Simulation summary

HSE06 run on Sn2ZnS3 (P3m1) finished: calculated direct band gap = 2.142 eV
PBE run on orthorhombic GdO3Sc, -3% uniaxial strain along [100] finished: orientationally averaged effective hole mass (harmonic average) = 1.030 m_0, largest on-site spin moment = 6.775 μ_B, strain energy = 8.538 meV/atom, tension-positive uniaxial stress = -6.899 GPa
PBEsol run on GeN4O2SiTi2 (#1), +1% biaxial strain in the (001) plane finished: longest Si–X distance (X = first-shell neighbor) = 1.754 angstrom, (001) out-of-plane strain = -0.956 %
LDA run on ScGaAl2N4 (scandium gallium aluminum nitride) (#6), +0.8% biaxial strain in the (001) plane finished: orientationally averaged effective hole mass (harmonic average) = 3.617 m_0
PBE+D3(BJ) run on ZrSe2 (zirconium selenide) (#164), +1% uniaxial strain along [1-100] finished: avg. transverse strain ε_T = -0.177 %
PBE run on CdCl2, sheet, -0.8% biaxial strain in its plane finished: strain energy = 0.676 meV/atom, mean normal membrane stress (tension positive) = -0.314 N/m
PBEsol run on C2N3Nb4V (#187), -2.25% uniaxial strain along [11-20] finished: unit cell dimension c = 14.04 angstrom, crystal density = 7.850 g/cc, average nearest-neighbor distance ⟨d_NN⟩ = 2.167 angstrom, minimum first-shell coordination distance d_min of C = 2.117 angstrom, longest C–X distance (X = first-shell neighbor) = 2.201 angstrom, avg. transverse strain ε_T = 0.546 %
PBE+SOC run on Zr2MoN3 (zirconium molybdenum nitride) (#71), at 12 GPa finished: near-Fermi-level density of states (DOS, window half-width ≈ 0.2 eV) = 0.397 states/eV per atom
HSE06@PBE run on zinc-blende BSb finished: calculated bandgap = 1.25 eV
HSE06 run on Hg2MgS2Se (#119) finished: calculated direct band gap = 1.169 eV
PBE+U run on NiWO4 (nickel tungsten oxide) (#13) finished: enthalpy of formation = -1.93 eV/atom [experimental value: formation enthalpy -1.95 eV/atom (298 K, Kubaschewski's thermochemical tables)]
PBEsol run on ZrTaSi2 (zirconium tantalum silicide) (#59) finished: near-Fermi-level density of states (DOS, window half-width ≈ 0.2 eV) = 0.426 states/eV per atom
PBE run on W5Ge3Si7 (Fmm2), +2% uniaxial strain along [100] finished: longest Ge–X distance (X = first-shell neighbor) = 2.728 angstrom, avg. transverse strain ε_T = -0.264 %
PET-OMAD-S (machine-learned potential) run on Li2HfMoO6 (lithium hafnium molybdenum oxide) (#146) finished: bulk modulus = 109 GPa
PBEsol run on GeHfO4 (#65) finished: orientationally averaged effective hole mass (harmonic average) = 1.632 m_0, G_VRH = 115.8 GPa, VRH Young's modulus = 297.1 GPa, Voigt-Reuss-Hill Poisson ratio ν_VRH = 0.283, polycrystalline longitudinal sound velocity = 6.921 km/s
PBE+D3(BJ) run on InGaSe2 (indium gallium selenide) (#160), +3% biaxial strain in the (0001) plane finished: (0001) out-of-plane strain = -2.251 %